First-principles data

- BiN (P4/nmm): r2SCAN+D4 E<sub>f</sub> 0.53 eV atom⁻¹
- Os<sub>2</sub>IrAl<sub>5</sub> (P4/mmm), non-spin-polarized: r2SCAN E<sub>f</sub> -0.65 eV atom⁻¹
- CsLiSO4 (P31c): r2SCAN E<sub>f</sub> -2.05 eV atom⁻¹
- V<sub>2</sub>RuOs (Fm-3m), non-spin-polarized: r2SCAN E<sub>f</sub> -0.30 eV atom⁻¹
- LuCo<sub>4</sub>Ge<sub>2</sub> (P4<sub>2</sub>/mnm): r2SCAN E<sub>f</sub> -0.29 eV atom⁻¹
- GdScTa<sub>2</sub>B<sub>6</sub> (Pmn2<sub>1</sub>): r2SCAN E<sub>f</sub> -0.72 eV atom⁻¹
- NaBF4 (I-42m): PBE E<sub>f</sub> -2.94 eV atom⁻¹ [expt.: NaBF4 (Cmcm): formation enthalpy -1844.7 kJ/mol (298 K)]
- LiPt<sub>2</sub>AlO<sub>6</sub> (C2/m): r2SCAN+rVV10 E<sub>f</sub> -1.52 eV atom⁻¹
- Hf<sub>3</sub>Ni<sub>2</sub>OsAl<sub>3</sub> (P-62m), non-spin-polarized: r2SCAN E<sub>f</sub> -0.65 eV atom⁻¹
- BiTeBr (P2<sub>1</sub>/m): r2SCAN+D4 E<sub>f</sub> -0.53 eV atom⁻¹ [expt.: BiTeBr (P3m1): formation enthalpy -127.2 kJ/mol, or -0.4394 eV/atom (298 K, from decomposition vapour pressure data)]
- LuBiWO<sub>6</sub> (Pc): HSE06 E<sub>f</sub> -2.34 eV atom⁻¹
- Ba<sub>3</sub>GaS<sub>4</sub>Cl (Pnma): r2SCAN+rVV10 E<sub>f</sub> -2.20 eV atom⁻¹
- MgBe<sub>4</sub>CdAs<sub>4</sub> (R3m): HSE06 E<sub>f</sub> -0.26 eV atom⁻¹
- Zr<sub>3</sub>FeB<sub>5</sub> (Amm2): PBE E<sub>f</sub> -0.73 eV atom⁻¹
- Cu<sub>2</sub>AlPSe<sub>4</sub> (I-4): r2SCAN+rVV10 E<sub>f</sub> -0.26 eV atom⁻¹
- CsNaPb<sub>3</sub>F<sub>8</sub> (Pm-3m): PBE E<sub>f</sub> -2.39 eV atom⁻¹
- Ca<sub>2</sub>HfVO<sub>6</sub> (P2<sub>1</sub>/c): r2SCAN+U E<sub>f</sub> -3.32 eV atom⁻¹
- TlLuF<sub>6</sub> (P-6): r2SCAN+rVV10 E<sub>f</sub> -3.24 eV atom⁻¹
- SmGa<sub>4</sub> (I4/mmm): r2SCAN E<sub>f</sub> -0.44 eV atom⁻¹
- Na5AuSb2 (R-3m): r2SCAN E<sub>f</sub> -0.56 eV atom⁻¹
- beta′-LiNiPO<sub>4</sub>: HSE06 E<sub>f</sub> -2.21 eV atom⁻¹
- BaPtAs (P6<sub>3</sub>/mmc): r2SCAN E<sub>f</sub> -1.13 eV atom⁻¹
- Ag<sub>2</sub>ZnIn<sub>2</sub>S<sub>5</sub> (Cm): r2SCAN E<sub>f</sub> -0.64 eV atom⁻¹
- W4B2P3 (Pmm2): PBE E<sub>f</sub> -0.19 eV atom⁻¹